Calculated properties

Within r2SCAN+D3(BJ), Ge2SSe3 in Pm is found to have an average distance from the Ge site to its 6 nearest neighbors of 2.516 Å.
Within HISS, trigonal Mn2CaP2 in P-3m1 (+1.5% axial strain along [0001] at fixed cross-section) is found to have a magnetic moment of 2.0 μB/atom.
Within r2SCAN, monoclinic WPb2O5 in C2/c is found to have a CBM effective mass of 0.64 mₑ.
WSiO4 in I41md was studied in r2SCAN+rVV10, where its formation energy per atom equals -2.3 eV/atom.
Within PBEsol, cubic ZnIr7 in Fm-3m (remark: doubtful) is found to have a density of electronic states g(E) within roughly 0.2 eV on either side of the Fermi level of 0.747 states/eV per atom.
CsAg2I3 in Immm was studied in MS1, where its m_h* (harmonic average over directions) equals 0.685 mₑ.
cubic SnCo2Mn in Fm-3m (+1.5% uniaxial deformation along [110]) was studied in r2SCAN, where its cell volume per atom equals 13 A^3/atom. As measured, unstrained SnCo2Mn (Fm-3m) has a volume of 13.57 Å³/atom (diffraction).
Within HSE06, hexagonal Ga3Zn in P-6m2 (in the ZnAl3 lattice) (remark: without LO-TO splitting) is found to have a highest-frequency Γ mode without LO–TO splitting of 187 cm^-1.
monoclinic Pt4IrCo in C2/m was studied in PBEsol, where its cell volume per atom equals 14 A^3/atom.
Within r2SCAN, BaIr2Ni in R3m is found to have a formation energy per atom of -0.2 eV/atom.
Within r2SCAN, tetragonal WVTi in P4/nmm is found to have a density of electronic states g(E) within roughly 0.2 eV on either side of the Fermi level of 1.377 states/eV per atom, a ħω_p (directional average) of 5.293 eV, a Drude ħω_p (ab-plane component) of 5.939 eV, a Drude plasma energy ħω_p along the c axis of 3.675 eV, a direction-averaged ρλ of 6.596 10⁻¹⁶ Ω m² and an ab-plane ρ × λ of 5.184 10⁻¹⁶ Ω m².
Within SevenNet-0 (machine-learned potential), trigonal CuSrLiF6 in P312 (remark: without LO-TO splitting) is found to have a highest-frequency Γ mode without LO–TO splitting of 437 cm^-1.
Within rev-vdW-DF2, monoclinic TiWSiGe3 in Cm is found to have a calculated energy gap of 0.0 eV.
Within HSE06, cubic CdCaCs2Br6 in Fm-3m is found to have a calculated energy gap of 4.0 eV.
L12 Ir3Ti ((111) in-plane biaxial strain of -2%) was studied in PBEsol (remark: without LO-TO splitting), where its highest-frequency Γ mode without LO–TO splitting equals 250 cm^-1.
Mg2TaN3 in C2/c was studied in HSE06 (remark: doubtful: it includes the strain energy of another functional's geometry), where its formation energy per atom equals -1.2 eV/atom.